{"formula": "V2AlC MAX phase", "sg": "P63/mmc", "xc": "PBEsol, harmonic, on the crystal relaxed again in that", "remark": "without LO-TO splitting", "highest-frequency Γ mode without LO–TO splitting [cm⁻¹]": 722}
{"formula": "Ga2Sn2S5", "sg": "Pna2_1", "xc": "rVV10", "formation enthalpy [eV atom⁻¹]": -0.65}
{"formula": "K2EuGeSe5", "sg": "P2_1/c", "xc": "HSEsol", "magnetic moment [Bohr magnetons per atom]": 0.78}
{"formula": "rock-salt SrSe", "sg": "Fm-3m", "xc": "HSE06+D3", "polycrystalline shear modulus G [GPa]": 32.2, "effective isotropic Young modulus Y [GPa]": 79.3, "polycrystalline Poisson's ratio ν": 0.231, "single-crystal elastic constant C11 [GPa]": 121, "single-crystal elastic constant C12 [GPa]": 13.1, "single-crystal elastic constant C13 [GPa]": 13.1}
{"formula": "chiolite (Na5Al3F14)", "xc": "rev-vdW-DF2", "computed direct gap Eg^dir [eV]": 6.69}
{"formula": "As2O5", "sg": "P212121", "xc": "optB86b-vdW", "volume [Å^3/atom]": 12.4, "expt.": "volume 12.07 Å³/atom (diffraction)"}
{"formula": "BaLa2In2Se7", "sg": "Pbam", "xc": "r2SCAN+D3", "computed direct gap Eg^dir [eV]": 1.20}
{"formula": "CsLaP4O12", "sg": "P2_1", "case": "at the r2SCAN geometry", "xc": "HSE06", "computed direct gap Eg^dir [eV]": 7.18}
{"formula": "ZnAl2O4 spinel", "sg": "Fd-3m", "case": "on the r2SCAN structure", "xc": "DD-r2SCANH with spin-orbit coupling", "computed band-gap energy [eV]": 7.75}
{"formula": "cubic NaClO3", "xc": "MS2", "polycrystalline shear modulus G [GPa]": 14.9, "effective isotropic Young modulus Y [GPa]": 38.3, "polycrystalline Poisson's ratio ν": 0.280, "single-crystal elastic constant C11 [GPa]": 53.4, "single-crystal elastic constant C12 [GPa]": 16.7, "single-crystal elastic constant C13 [GPa]": 16.7, "expt.": "shear modulus 13.56 GPa (cubic, 298 K, Hill average of single-crystal constants, resonance), Poisson's ratio 0.271 (cubic, 298 K, Hill average of single-crystal constants, ultrasonic pulse), C11 49.2 GPa (cubic, single crystal, 298 K), C12 14.2 GPa (cubic, single crystal, 298 K)"}
{"formula": "CsCl-type HfCo", "xc": "revPBE", "a-axis lattice constant [Å]": 3.190, "expt.": "a = 3.164 Å (CsCl type)"}
{"formula": "Na2MnGe2Se6", "sg": "I4/mcm", "xc": "r2SCAN+D3", "remark": "D3 may have made this false", "volume [Å^3/atom]": 25.7, "expt.": "volume 26.19 Å³/atom (153 K, diffraction)"}
{"formula": "Ba3V4O13", "sg": "C2/c", "xc": "r2SCANh", "a-axis lattice constant [Å]": 15.932, "unit-cell edge length b [Å]": 8.873, "unit-cell edge length c [Å]": 10.227, "interaxial angle β [deg]": 111.64, "expt.": "a = 16.107, b = 8.949, c = 10.171 Å (powder XRD, on the paper's own axes)"}
{"formula": "CaTiSiO5", "sg": "C2/c", "xc": "rev-vdW-DF2", "polycrystalline shear modulus G [GPa]": 68.7, "effective isotropic Young modulus Y [GPa]": 175, "polycrystalline Poisson's ratio ν": 0.272, "single-crystal elastic constant C11 [GPa]": 198, "single-crystal elastic constant C12 [GPa]": 75.9, "single-crystal elastic constant C13 [GPa]": 61.0}
{"formula": "natrotantite (Na2Ta4O11)", "xc": "PBEsol", "a-axis lattice constant [Å]": 6.200, "unit-cell edge length c [Å]": 36.762, "expt.": "a = 6.209, c = 36.619 Å (natrotantite)"}
{"formula": "monoclinic CuF2", "xc": "r²SCAN", "volume [Å^3/atom]": 11.5, "expt.": "volume 11.57 Å³/atom (diffraction)"}